NaCl-type BaS; GW (G₀W₀@LDA); calculated band gap: 3.58 eV; vs experimental value: band gap = 3.78 eV
tetragonal O₆Pb₂TiZr (#123); PBEsol (remark: doubtful); mean electron mass: 0.75 m_e
ScGe2SbSe5 (P3m1); PBE0; calculated smallest direct gap: 1.606 eV
tetragonal CoCuNi₆ (#123), uniaxial [001] strain of -0.8%; PBEsol; volume: 10.5 Å³/atom
rhombohedral Au₆CdSe₆Zr (#146), under biaxial strain of -0.75% in the (0001) plane; PBEsol; lattice constant a: 7.647 Å; lattice constant c: 19.84 Å; density: 9.219 g/cm³; mean distance to the nearest neighbour: 2.536 Å; shortest distance from Cd to its first shell of neighbours: 2.611 Å; longest distance from Cd to its first shell of neighbours: 2.611 Å
tetragonal CaPbS₆W₂ (#123); PBE; energy of formation: -0.56 eV/atom
CoAl (R-3m); PBE; net moment: 0.67 μB/atom
trigonal Al₃NP₂ (#156); r2SCAN; hole mass (harmonic mean over directions): 0.397 m_e
rhombohedral Li₈O₆Sn (#148); r2SCAN; calculated band gap: 4.77 eV
defect chalcopyrite ZnGa2Te4 (I-4); PBEsol; calculated smallest direct gap: 1.104 eV; vs experimental value: band gap = 1.35 eV (defect chalcopyrite, 298 K, structure uncertain)
HfTiO4 (Pmc21), -0.75% biaxial strain in the (100) plane; r2SCAN+D3(BJ)-ATM; mean electron mass: 1.57 m_e
tetragonal NiO (#131), uniaxial [100] strain of +2%; PBE; lowest optical phonon at the zone centre (negative if imaginary): 205.8 cm⁻¹
cubic Se₃W (#221); GFN1-xTB (tight binding); density of states within about 0.2 eV of the Fermi level: 0.658 states/eV per atom; mean Fermi velocity: 2.999 10⁵ m/s; energy relative to the P4/ncc structure: 300.8 meV/atom
trigonal Al₆As₅P (#156); r2SCAN; energy of formation: -0.65 eV/atom
Ti2Nb3CN4 (Immm), +2.4% biaxial strain in the (010) plane, other dimensions held; PBEsol; density of states within about 0.2 eV of the Fermi level: 0.437 states/eV per atom; mean in-plane stress, positive in tension: 15.80 GPa
monoclinic Al₂GaIn₂P₅ (#8), under biaxial strain of +2.25% in the (100) plane; GFN1-xTB (tight binding); volume: 24.0 Å³/atom
hexagonal Mg₂Pt (#180), under biaxial strain of +1% in the (101̄0) plane; WC; calculated band gap: 0.00 eV
AgAl2NbCo8 (P3m1); PET-OMat-S (machine-learned potential); elastic constant C44: 47.42 GPa
trigonal NbSe₂Te₂W (#156); PBE+D3(BJ); volume: 22.5 Å³/atom
rhombohedral Cd₄HgMg₂Se₇ (#160); PET-MAD-S 1.6 (machine-learned potential); bulk modulus: 48 GPa
Heusler Co₂SnTi (#225); PBEsol; energy of formation: -0.43 eV/atom; vs experimental value: formation enthalpy = -154 kJ/mol (powder, 298 K, high-temperature direct synthesis calorimetry)
tetragonal AlNi₂Si (#123), fixed Ni₂GaAl cell; PW91; net moment: 0.00 μB/atom
orthorhombic Ir₂P₃RuSc₃ (#38), (010) in-plane biaxial strain of +2%, no out-of-plane cell relaxation; PET-OMAD-S (machine-learned potential); energy relative to the unstrained cell: 14.68 meV/atom; mean in-plane stress, positive in tension: 7.619 GPa
orthorhombic MoN₄NbTaW (#25), sheared by +4.5% between the [100] and [010] axes; PBE; calculated band gap: 0.00 eV
Cs2SnPbBr3Cl3 (Pmmm); MACE-MPA-0 (machine-learned potential); lowest optical phonon at the zone centre (negative if imaginary): -111.8 cm⁻¹
Mg2GeSiN4 (P21); PET-OMat-S (machine-learned potential) (remark: without LO-TO splitting); top optical phonon: 878 cm-1
spinel In₂O₄Zn (#227), uniaxial [001] strain of +2.4%; HSE06@PBE; calculated smallest direct gap: 2.569 eV
Sn3Ge5 (P3m1); PW91; density of states within about 0.2 eV of the Fermi level: 0.122 states/eV per atom
D022 Al₃Nb; LDA (remark: doubtful: differences from other cells or methods may come from unequal k-meshes, smearings or other settings); lowest optical phonon at the zone centre (negative if imaginary): 174.1 cm⁻¹
Al6Se5S, sheet, +2% biaxial strain in its plane; PBEsol; mean distance to the nearest neighbour: 2.427 Å; height between the outermost atoms: 4.906 Å; shortest distance from S to its first shell of neighbours: 2.347 Å; longest distance from S to its first shell of neighbours: 2.347 Å
CuAu-I AlAs₂Ga; PBE; volume: 23.8 Å³/atom
BrINi, 2D sheet; PBEsol+U (remark: doubtful); electron affinity: 4.40 eV